Q: What does LDA give for RuO₂ [Pa3̄]?
A: The bulk modulus B is 339 GPa.
As measured, RuO2 (Pa-3) has a bulk modulus of 399 GPa (cubic Pa-3).

Task: estimate the revPBE+D3 result for half-Heusler ErPdBi.
Answer: bulk modulus B 92 GPa

Q: What does revPBE give for GdVO₄ [I4₁/amd]?
A: The bulk modulus B is 109 GPa.
When it is measured, the bulk modulus is 114.6 GPa (powder, ultrasonic measurements).

Q: What does vdW-DF-cx give for sylvanite AgAuTe₄?
A: The bulk modulus B is 41 GPa.
Experiment gives it a bulk modulus of 41.1 GPa (low-pressure monoclinic P2/c, single crystal, 300 K, high-pressure XRD).

Task: estimate the optB86b-vdW result for CeRhAs [Pnma].
Answer: bulk modulus B 106 GPa
Measurements on CeRhAs (Pnma) find a bulk modulus of 70 GPa (250 K, synchrotron powder XRD in a diamond anvil cell to 2.5 GPa).

Task: estimate the HSE06+D3 result for NaCl-type RbI.
Answer: bulk modulus B 13 GPa
Experimentally, it has a bulk modulus of 11.12 GPa (rock salt, single crystal, from stiffness constants).

Q: What does PET-MAD, Reuss's bound at 300 K, on a structure that the potential relaxed and DFT didn't give for bütschliite K₂Ca(CO₃)₂?
A: The bulk modulus B is 42 GPa.
In experiments on K2Ca(CO3)2 (R-3m), the bulk modulus is 48.8 GPa (single crystal, 298 K, single-crystal synchrotron XRD in helium to 6 GPa).

Task: estimate the optB86b-vdW result for marcasite-type FeSe₂ [Pnnm].
Answer: bulk modulus B 127 GPa
As measured, it has a bulk modulus of 114.1 GPa (marcasite, single crystal, 298 K, third-order Birch-Murnaghan fit, K0' fixed at 4.6, single-crystal X-ray diffraction).

Task: estimate the optB86b-vdW result for sanmartinite (ZnWO₄).
Answer: bulk modulus B 152 GPa
Measurements on it find a bulk modulus of 153 GPa (ultrasonic velocities).

Task: estimate the PBE+U, under hydrostatic pressure result for ilmenite (FeTiO₃).
Answer: bulk modulus B 160 GPa
In experiments on FeTiO3 (R-3), the bulk modulus is 181 GPa (powder, synchrotron X-ray diffraction in a multi-anvil press).

Task: estimate the PET-MAD, Reuss's bound at 300 K, on a structure that the potential relaxed and DFT didn't result for tetragonal PbWO₄.
Answer: bulk modulus B 70 GPa
When it is measured, the bulk modulus is 66 GPa (powder, equation of state fitted to measured pressure-volume data).

Q: What does r²SCAN0 give for c-BN?
A: The bulk modulus B is 414 GPa.
In experiments on it, the bulk modulus is 377 GPa (c-BN).

Q: What does HSEsol give for Ti₂SnC MAX phase [P6₃/mmc]?
A: The bulk modulus B is 158 GPa.
Experimentally, it has a bulk modulus of 152 GPa (211 MAX phase, hexagonal, powder, 300 K, high-pressure synchrotron XRD in DAC).

Task: estimate the HSE06 result for rutile-type MnF₂.
Answer: bulk modulus B 91 GPa
In the lab, it shows a bulk modulus of 89.1 GPa (rutile, 293 K, isothermal, Hill average of single-crystal constants, pulse ultrasonic).

Task: estimate the r²SCANh result for Cs₂W₃O₉(TeO₃) [P6₃].
Answer: bulk modulus B 58 GPa

Task: estimate the RPA result for cubic LiI (r2SCAN+rVV10 optimized structure).
Answer: bulk modulus B 22 GPa
In the lab, LiI (Fm-3m) shows a bulk modulus of 17.1 GPa (ultrasonics).

Q: What does r²SCAN+D4 give for hexagonal VB₂?
A: The bulk modulus B is 303 GPa.
Experimentally, VB2 (P6/mmm) has a bulk modulus of 322 GPa.

Task: estimate the r2SCAN result for gamma-CuI [F-43m].
Answer: bulk modulus B 44 GPa
As measured, it has a bulk modulus of 36.6 GPa (powder, high-pressure neutron diffraction).

Q: What does r²SCAN+rVV10 give for HT-LiCoO₂?
A: The bulk modulus B is 169 GPa.
In the lab, it shows a bulk modulus of 141 GPa (layered rhombohedral (O3), powder, 300 K, high-pressure synchrotron XRD).

Q: What does HSE06+D3 give for hedenbergite (CaFeSi₂O₆)?
A: The bulk modulus B is 122 GPa.
In the lab, it shows a bulk modulus of 120.4 GPa (Brillouin scattering).

Task: estimate the HSE06 result for Ti2AlN [P63/mmc].
Answer: bulk modulus B 176 GPa
As measured, Ti2AlN (P63/mmc) has a bulk modulus of 169 GPa (MAX phase).

Q: What does vdW-DF-cx give for tetragonal WB?
A: The bulk modulus B is 356 GPa.
As measured, it has a bulk modulus of 381 GPa (powder, radial X-ray diffraction in a diamond anvil cell to 36 GPa).

Task: estimate the revPBE result for CaZn2 [Imma].
Answer: bulk modulus B 40 GPa

Task: estimate the HSEsol result for antiferroelectric KCN.
Answer: bulk modulus B 17 GPa
Experiment gives KCN (cubic, Fm-3m) a bulk modulus of 14.3 GPa (single crystal, 298 K, derived from single-crystal elastic constants).